Computed values

| formula | symmetry | case | theory | remark | result | experimental value |
|---|---|---|---|---|---|---|
| Cr2TaNbC4 | Imma | Imma order with 46% unlike pairs | DFT-PBEsol | - | density of states within about 0.4 eV of the Fermi level 0.577 states/eV per atom; spin polarisation near the Fermi level 27.92 %; largest spin moment on one atom 1.348 μB; energy relative to the P2/m order 10.72 meV/atom | - |
| C$_{3}$H$_{3}$BrN$_{2}$O$_{3}$ | P2$_{1}$/m | - | HISS | - | theoretical band gap 4.69 eV | - |
| KIrSe2 | R-3m | - | SCAN | - | formation energy -0.76 eV per atom | - |
| SnTiCl6 | Fm-3m | - | HSE06+BSE | - | median energy of the optical transitions 3.372 eV | - |
| Bi$_{2}$La$_{2}$Cs$_{2}$S | I4/mmm | - | DFT-HSE06 | - | density of states within about 0.2 eV of the Fermi level 0.336 states/eV per atom | - |
| Sn$_{3}$Ge$_{2}$Si | P3m1 | under biaxial strain of +1.5% in the (0001) plane | DFT-PBEsol | - | density of states within about 0.4 eV of the Fermi level 0.153 states/eV per atom; energy relative to the unstrained cell 3.831 meV/atom; mean in-plane stress, positive in tension 1.475 GPa | - |
| In$_{2}$Hf$_{3}$ | R$\bar{3}$m | at a pressure of 1 GPa | DFT-r2SCAN | - | change in volume -0.873 % | - |
| SnWS3Se | R3m | - | SCAN+rVV10 | doubtful: the gap is so narrow that the bands may be crossed or inverted | theoretical band gap 0.03 eV | - |
| AgY$_{4}$Mg$_{3}$ | P4/mmm | - | AM05 | - | density of states within about 0.2 eV of the Fermi level 1.096 states/eV per atom | - |
| NbMnFe | Imma | +2% uniaxial strain along [100] | LAK | - | theoretical band gap 0.00 eV | - |
| selenospinel Rh$_{2}$CuSe$_{4}$ | - | under biaxial strain of -1.5% in the (100) plane | DFT-PBEsol | - | theoretical band gap 0.00 eV | unstrained Rh2CuSe4 (Fd-3m): band gap 0 eV (a metal, no gap) |
| infinite-layer CuSrO$_{2}$ | P4/mmm | uniaxial strain ε = +0.75% along [001] | optB88-vdW | - | density of states within about 0.2 eV of the Fermi level 0.173 states/eV per atom; mean Fermi velocity 6.938 10⁵ m/s | - |
| Pd$_{7}$Mn$_{3}$ | C2/m | without spin polarization | vdW-DF-cx | - | density of states within about 0.4 eV of the Fermi level 1.687 states/eV per atom | - |
| Cu$_{5}$AgNi$_{2}$ | Pmm2 | uniaxial strain ε = -3% along [100] | DFT-PBEsol | - | volume 11.6 Å³ per atom | - |
| ZnHgMg$_{2}$S$_{4}$ | Cm | - | MACE-MPA-0 (machine-learned potential) | - | volume 23.3 Å³ per atom | - |
| PtNiNb$_{5}$Ti | Pmm2 | - | DFT-r2SCAN | - | density 9.599 g/cm³; mean distance to the nearest neighbour 2.599 Å; lattice constant a 5.094 Å; lattice constant b 5.114 Å; lattice constant c 5.087 Å; mean distance from the Nb site to its 14 nearest neighbours 2.964 Å | - |